First-principles data

compound, space group, case, functional, remark, result, measured
Ca2La3Sn3, P63/mcm, "neutral Ca vacancy, 32-atom cell", HSE06, -, density of states within about 0.4 eV of the Fermi level 0.341 states/eV per atom, -
rhombohedral Zr₅C₄, R-3m, "(10-11)-oriented surface, 5.7 Å film", PET-OMAD-S (machine-learned potential), -, surface energy 3.0 J/m2, -
hexagonal Y₆Ga₂Al, P-62m, "(10-10)-oriented surface, 20.2 Å film", PBEsol, -, work function 2.9 eV, -
In3GaP2Sb2, Pm, "neutral Sb vacancy (next to 1 Ga and 3 In), 32-atom cell, from the pure elements", PBEsol, -, defect formation energy 0.8 eV, -
rhombohedral CdGaSbSe, R3m, "(11-20)-oriented surface, 6.5 Å film", HISS+SOC, -, electron affinity 4.0 eV, -
tetragonal ScCoBN, P4/nmm, -, r2SCAN, -, density of states within about 0.2 eV of the Fermi level 0.282 states/eV per atom, -
YScPd, P-62m, "(10-10) surface, 18.3 Å film", HSE06, doubtful: it includes the strain energy of another functional's geometry, surface energy 1.2 J/m2, -
TiAgAl2, P4mm, "(110) surface, 4.2 Å film", r2SCAN, -, work function 4.1 eV, -
orthorhombic BaAu₂SnS₄, I222, "(010)-oriented surface, 3.8 Å film", HSE06, -, electron affinity 3.5 eV, -
orthorhombic NaAlP₂S₆, Fdd2, -, HSE06, -, lattice constant a 8.327 Å; lattice constant b 11.04 Å; lattice constant c 20.83 Å, "a = 8.04, b = 10.945, c = 20.88 Å (on the paper's own axes)"
orthorhombic K₄ZnBi₂, C222₁, "tellurium at the bismuth position (TeBi), 1 in 8", PBEsol, -, substitution energy -0.6 eV, -
PbFAt, -, "germanium at the lead position (GePb) in a sheet, 1 in 8", r2SCAN, -, lattice constant a 4.209 Å; height between the outermost atoms 6.399 Å; mean distance from the doped site to its 4 nearest neighbours 2.110 Å; change in area per atom -1.349 %, -
cubic Rb₂AcOsO₆, Fm-3m, "chlorine at the oxygen position (ClO), 4.17% Cl", r2SCAN, -, mean distance from the doped site to its nearest neighbour 2.317 Å; change in volume per atom 3.242 %, -
rhombohedral Mg₃AuZn₈, R3m, "gallium at the zinc position (GaZn) (site 2 of 4), 12.5% Ga", AM05, -, density of states within about 0.4 eV of the Fermi level 0.253 states/eV per atom, -
Ni4GeSi, Pmn21, "(100) surface, 3.7 Å film", LDA, -, density of states within about 0.2 eV of the Fermi level 0.977 states/eV per atom, -
YbAu2Si2, I4/mmm, "(100) surface, 10.6 Å film", HSE06, doubtful: it includes the strain energy of another functional's geometry, surface energy 1.1 J/m2, -